First-principles data

We ran r2SCAN on MnCoPt6 in P4/mmm and found that its formation energy is -0.32 eV per atom. When CMnNa2O7P in P2_1/m is calculated with r2SCAN+U, the electron effective mass is 2.20 electron masses. When B3HfTa in Cmcm is calculated with r2SCAN, the volume is 10.4 Å³ per atom. We ran r2SCAN+rVV10 on C24H42Br2N2S2Si2 in P-1 and found that its mean Bader basin volume (N) is 17.3 Å³, its mean Bader basin volume (H) is 6.9 Å³, its mean Bader basin volume (Si) is 4.7 Å³, its mean Bader basin volume (C) is 10.0 Å³, its mean Bader basin volume (S) is 24.6 Å³ and its mean Bader basin volume (Br) is 32.8 Å³. We ran r2SCAN+rVV10 on Cs2HfLa2Se6 in C2/m and found that its field gradient Vzz (Cs) is -10.3 ×10²¹ V/m², its field gradient's asymmetry (Cs) is 0.23, its quadrupole coupling size (Cs) is 0.858 MHz, its highest NQR line (Cs) is 0.183 MHz, its field gradient Vzz (La) is 5.25 ×10²¹ V/m² and its field gradient's asymmetry (La) is 0.02. When TiNbWIr in F-43m is calculated with r2SCAN, the mean Bader charge (Ti) is 1.42 e, the mean Bader charge (Nb) is 1.11 e, the mean Bader charge (W) is -0.63 e and the mean Bader charge (Ir) is -1.90 e. We ran r2SCAN on CCaCo2P in Cmcm and found that its bulk modulus is 157 GPa. We ran r2SCAN+rVV10 on Br7KSn3 in C2/m and found that its energy above hull is 68 meV/atom, its cohesive energy is 2.96 eV/atom, its density is 4.50 g/cm³ and its formation energy with spin-orbit coupling is -0.980 eV/atom. We ran r2SCAN+rVV10 on Cl5Na2Pd in Cmcm and found that its plasma frequency is 2.36 eV, its rms Fermi velocity is 8.38 ×10⁵ m/s, its resistivity times mean free path is 73.8 ×10⁻¹⁶ Ω m², its lowest plasma frequency is 0.10 eV, its highest plasma frequency is 4.08 eV and its resistivity times mean free path along best axis is 24.7 ×10⁻¹⁶ Ω m². We ran r2SCAN on Ag3AsCa3P2 in P-62m and found that its mean Bader charge (Ca) is 1.41 e, its mean Bader charge (Ag) is -0.12 e, its mean Bader charge (As) is -1.03 e and its mean Bader charge (P) is -1.43 e. When ilmenite-type CuO3V in R-3 is calculated with r2SCAN, the bulk over shear modulus is 4.43, the longitudinal sound speed is 6.32 km/s, the transverse sound speed is 2.63 km/s, the mean sound speed is 2.98 km/s, the Debye temperature is 413 K and the minimum lattice thermal conductivity is 1.4 W/(m K). When Ag2Ga3Mg in Cmmm is calculated with r2SCAN, the reflectance (450 nm) is 77 %, the reflectance (550 nm) is 84 %, the reflectance (633 nm) is 86 % and the reflectance (650 nm) is 87 %. When MgCoIn5 in P4/mmm is calculated with r2SCAN, the shear modulus is 14.7 GPa, the Young's modulus is 40.6 GPa, the Poisson ratio is 0.38, the density is 7.13 g/cm³, the hydrostatic bulk modulus is 56.0 GPa and the universal anisotropy index is 1.3. We ran r2SCAN on Fe5Ga3Ge2 in Cmcm and found that its nearest neighbours (Fe–Ga) is 2.43 Å and its nearest neighbours (Fe–Ge) is 2.47 Å. When AgAl7 in Fmmm is calculated with r2SCAN, the interband ε2 (3 eV) is 9.9 and the interband ε2 (5 eV) is 2.0. When Pt5SiZn2 in Pbam is calculated with r2SCAN, the elastic constant (C11) is 284 GPa, the elastic constant (C12) is 151 GPa, the elastic constant (C13) is 188 GPa, the elastic constant (C22) is 331 GPa, the elastic constant (C23) is 181 GPa and the elastic constant (C33) is 313 GPa. We ran r2SCAN on MgZr5Zn6 in Immm and found that its plasma frequency is 2.50 eV, its rms Fermi velocity is 2.96 ×10⁵ m/s, its resistivity times mean free path is 24.7 ×10⁻¹⁶ Ω m², its lowest plasma frequency is 1.99 eV, its highest plasma frequency is 2.98 eV and its resistivity times mean free path along best axis is 18.0 ×10⁻¹⁶ Ω m². When CaGa2Ir2 in P4/nmm is calculated with r2SCAN, the reflectance (450 nm) is 58 %, the reflectance (550 nm) is 59 %, the reflectance (633 nm) is 58 % and the reflectance (650 nm) is 58 %. We ran r2SCAN+U on MgMnO12V4 in C2 and found that its electron mass (at 10° from c) is 3.6 m_e, its electron mass (at 10° from the normal to the bc plane) is 14 m_e and its electron mass (along b) is 15 m_e. When S2TeTl6 in P31m is calculated with r2SCAN+rVV10, the electrons per atom (filled shells, Tl 6s) is 1.7, the band centre from the valence band top (filled shells, Tl 6s) is -4.83 eV, the electrons per atom (filled shells, Tl 6p) is 1.2, the electrons per atom (filled shells, Te 5s) is 1.7, the band centre from the valence band top (filled shells, Te 5s) is -10.27 eV and the electrons per atom (filled shells, Te 5p) is 4.3. When Sr2NiPt3Ge4 in P-4m2 is calculated with r2SCAN, the states at the Fermi level per eV per atom of its element (Sr 4d) is 0.40, the states at the Fermi level per eV per atom of its element (Ni 3d) is 0.72, the states at the Fermi level per eV per atom of its element (Pt 5d) is 0.30, the states at the Fermi level per eV per atom of its element (Ge 4s) is 0.050 and the states at the Fermi level per eV per atom of its element (Ge 4p) is 0.43. When ThCr2Si2-type Co2PuSi2 is calculated with r2SCAN, the magnetic moment is 0.00 μB per atom. We ran r2SCAN+rVV10 on C3H18ClLaNO13P3 in Cc and found that its formation energy is -1.29 eV per atom. We ran r2SCAN on Ga2Y in Imma and found that its formation energy is -0.71 eV per atom. As measured, Ga2Y (P6/mmm) has a formation enthalpy of -204 kJ/mol, or -0.706 eV per atom (give or take 0.024, by direct synthesis calorimetry). When C12H38CuN16O12 in P-1 is calculated with r2SCAN+rVV10 shifted to the HSE06 gap, the refractive index at long wavelengths is 1.68, the electronic permittivity is 2.83, the refractive index at 589 nm is 1.72, the birefringence at long wavelengths is 0.159, the birefringence at 589 nm is 0.182 and the Abbe number is 26. We ran r2SCAN on Ba3Pd4Si4 in Immm and found that its shear modulus is 28.0 GPa, its Young's modulus is 74.6 GPa, its Poisson ratio is 0.33, its density is 6.28 g/cm³, its hydrostatic bulk modulus is 74.4 GPa and its universal anisotropy index is 0.02. When AlGaS4Zn in I-4 is calculated with r2SCAN shifted to the HSE06 gap, the refractive index at long wavelengths is 2.26, the electronic permittivity is 5.11, the refractive index at 589 nm is 2.34, the birefringence at long wavelengths is 0.000, the birefringence at 589 nm is 0.002 and the Abbe number is 21. We ran r2SCAN on FeGdSi in P4/nmm and found that its resistivity times mean free path along worst axis is 34.3 ×10⁻¹⁶ Ω m² and its spin polarisation of current is -8 %. We ran r2SCAN+rVV10 on LaCePt2Sb2 in P3m1 and found that its magnetic moment is 0.18 μB per atom. We ran r2SCAN on GaRuZn2 in P2_1/m and found that its mean Bader charge (Ru) is -0.70 e, its mean Bader charge (Zn) is 0.21 e and its mean Bader charge (Ga) is 0.29 e. When CrO6Y2 in I-42m is calculated with r2SCAN, the electrons per atom (filled shells, Y 4d) is 1.1, the band centre from the valence band top (filled shells, Y 4d) is -2.13 eV, the electrons per atom (filled shells, Cr 3d) is 3.9, the band centre from the valence band top (filled shells, Cr 3d) is -3.99 eV, the electrons per atom (filled shells, O 2p) is 4.8 and the band centre from the valence band top (filled shells, O 2p) is -1.91 eV. We ran r2SCAN+rVV10 on RbDyGeBr6 in P312 (remark: 4f levels left out) and found that its energy above hull is 27 meV/atom and its density is 4.07 g/cm³.